trigonal MgZnSe<sub>2</sub> in No. 156
functional: PBEsol
static permittivity: 9

cubic perovskite CaSnO<sub>3</sub>
functional: vdW-DF
remark: doubtful
hole mass (harmonic mean over directions): 1.129 m_e

orthorhombic YSc<sub>2</sub>InN<sub>4</sub> in No. 25
functional: PET-OMAD-S (machine-learned potential)
energy of formation: -1.4 eV/atom

Ge5Si3 in P3m1, at 1.5 GPa
functional: Tersoff (force field)
volume: 21 Å³/atom

orthorhombic LaMnCu in No. 74
functional: MACE-MPA-0 (machine-learned potential)
remark: not the ground state
lowest optical phonon at the zone centre (negative if imaginary): 42.56 cm⁻¹

trigonal In<sub>2</sub>GaAs<sub>3</sub> in No. 156
functional: MS2
remark: doubtful: it includes the strain energy of another functional's geometry
energy of formation: -0.2 eV/atom

trigonal Se in P3221, -1.2% biaxial strain in the (10-10) plane
functional: PBE+D3(BJ)
lowest optical phonon at the zone centre (negative if imaginary): 128.5 cm⁻¹

cubic CaTiO<sub>3</sub> in No. 221, lattice parameters set to CaZrO<sub>3</sub> values
functional: r2SCAN
mean distance to the nearest neighbour: 2.226 Å
mean distance from the Ti site to its 6 nearest neighbours: 2.056 Å

cubic Si<sub>5</sub>Ge<sub>3</sub> in No. 215, under uniaxial strain of -0.75% in the [110] direction
functional: r2SCAN
lowest optical phonon at the zone centre (negative if imaginary): 107.1 cm⁻¹

monoclinic TiVO<sub>4</sub> in No. 14, (001) in-plane biaxial strain of -1%
functional: r2SCAN
net moment: 0.2 μB/atom

HfZrN2 in P-6m2
functional: PBE
remark: doubtful
mean Fermi velocity: 4.716 10⁵ m/s

orthorhombic Bi<sub>2</sub>TaSbO<sub>8</sub> in No. 47
functional: PBE
volume: 15 Å³/atom

monoclinic In<sub>4</sub>GeO<sub>8</sub> in No. 12
functional: LDA
volume: 13 Å³/atom

Mn3Fe3SnGe in P-6m2, at 2.5 GPa
functional: LDA
density of states within about 0.2 eV of the Fermi level: 0.892 states/eV per atom
spin polarisation near the Fermi level: 16.89 %
largest spin moment on one atom: 1.733 μB

orthorhombic Mn<sub>2</sub>CuAl in No. 47
functional: MACE-MPA-0 (machine-learned potential)
lowest optical phonon at the zone centre (negative if imaginary): 142.7 cm⁻¹

CdCl2 in P42/nmc
functional: PBE0
computed band gap: 4.8 eV
measured: CdCl2 (R-3m): band gap 6.4 eV (single crystal, near-normal-incidence reflectance)

tetragonal Pb<sub>2</sub>GaNbO<sub>6</sub> in No. 123, (100) in-plane biaxial strain of +0.5%
functional: PBE
hole mass (harmonic mean over directions): 0.488 m_e

orthorhombic Ta<sub>2</sub>O<sub>5</sub> in No. 65, (001) in-plane biaxial strain of +0.5%
functional: mBJ
hole mass (harmonic mean over directions): 2.801 m_e

hexagonal NaGaSeTe in No. 186
functional: r2SCAN+D3(BJ)
volume: 28 Å³/atom

rhombohedral PtAu in No. 166, (0001) in-plane biaxial strain of -1.6%
functional: optB88-vdW
density of states within about 0.2 eV of the Fermi level: 0.515 states/eV per atom
mean Fermi velocity: 7.059 10⁵ m/s

rhombohedral AuAsO<sub>2</sub> in No. 166
functional: PW91
energy of formation: -0.5 eV/atom

rhombohedral La<sub>2</sub>ScAlO<sub>6</sub> in No. 148, under uniaxial strain of +0.5% in the [1-100] direction
functional: PET-OMat-S (machine-learned potential)
volume: 12 Å³/atom

tetragonal Ca<sub>2</sub>ZrHfO<sub>6</sub> in No. 99
functional: SCAN
remark: doubtful: it includes the strain energy of another functional's geometry
energy relative to the P4/mmm structure: -48.86 meV/atom

rhombohedral LiSbO<sub>2</sub> in No. 166
functional: PBE+D3(BJ)
remark: without LO-TO splitting
top optical phonon: 417 cm-1